| compound | symmetry | case | theory | volume per atom [Å³/atom] | experiment |
|---|---|---|---|---|---|
| FeV2C2 | No. 36 | - | r2SCAN meta-GGA | 9.5 | - |
| La2NiS4 | Fmmm | - | DFT (PBEsol) | 20.3 | - |
| Ca3SiO | No. 74 | - | DFT (PBEsol) | 20.3 | Ca3SiO (Pnma): volume 20.98 Å³/atom (diffraction) |
| Ni9Mn2Hf | No. 123 | uniaxial [100] strain of +1.5% | DFT (PBEsol) | 11.4 | - |